First-principles data

LiCu<sub>2</sub>O<sub>3</sub> (No. 59) by r²SCAN => atomic volume 10 Å³/atom
Hg2Zn3Se5 (P21) by r²SCAN+rVV10 => atomic volume 25 Å³/atom
Sr<sub>3</sub>Hg<sub>3</sub>Sb<sub>4</sub> (No. 220) by r²SCAN => atomic volume 30 Å³/atom
YHfONS (P3m1) by r²SCAN => atomic volume 15 Å³/atom
Pb<sub>3</sub>Sb<sub>4</sub>O<sub>9</sub> (No. 161) by r²SCAN => atomic volume 19 Å³/atom
Mg<sub>2</sub>ZnGa<sub>4</sub> (No. 139) by r²SCAN => atomic volume 18 Å³/atom
indium monosulfide (No. 157) by r²SCAN => atomic volume 26 Å³/atom; vs experiment: InS (Pnnm): volume 23.29 Å³/atom (diffraction)
CsYZnS<sub>3</sub> (No. 63) by r²SCAN+rVV10 => atomic volume 27 Å³/atom
LaZnSbO (No. 129) by r²SCAN+rVV10 => atomic volume 21 Å³/atom
Pd<sub>6</sub>ThO<sub>8</sub> (No. 225) by r²SCAN => atomic volume 15 Å³/atom
bismuth iron chromium oxide (No. 4) by r²SCAN+U => atomic volume 12 Å³/atom
Sr6TeO6F6 (R-3) by r²SCAN => atomic volume 16 Å³/atom
In<sub>2</sub>GeTe (No. 122) by r²SCAN+rVV10 => atomic volume 32 Å³/atom
Gd<sub>2</sub>Cu<sub>2</sub>O<sub>5</sub> (No. 55) by r²SCAN => atomic volume 12 Å³/atom
NiSi<sub>3</sub>P<sub>4</sub> (No. 8) by r²SCAN => atomic volume 18 Å³/atom; vs experiment: NiSi3P4 (I-42m): volume 17.22 Å³/atom (diffraction)
GeSb<sub>4</sub>S<sub>7</sub> (No. 164) by HSE06+D3 => atomic volume 22 Å³/atom
Al<sub>2</sub>SnO<sub>5</sub> (No. 55) by r²SCAN => atomic volume 12 Å³/atom
ZnWO4 (P2/c) by r²SCAN => atomic volume 11 Å³/atom; vs experiment: volume 11.03 Å³/atom (diffraction)
Re<sub>7</sub>Ir (No. 164) by r²SCAN => atomic volume 15 Å³/atom
K2MgS2 (Ibam) by HSE06 => atomic volume 28 Å³/atom
mcconnellite (cuprous chromite) by r²SCAN => atomic volume 11 Å³/atom; vs experiment: volume 10.91 Å³/atom (diffraction)
SnP (R3m) by r²SCAN => atomic volume 28 Å³/atom
HfNb<sub>11</sub>In<sub>2</sub>Sb<sub>2</sub> (No. 42) by r²SCAN => atomic volume 19 Å³/atom
PtVO<sub>4</sub> (No. 109) by r²SCAN+U => atomic volume 10 Å³/atom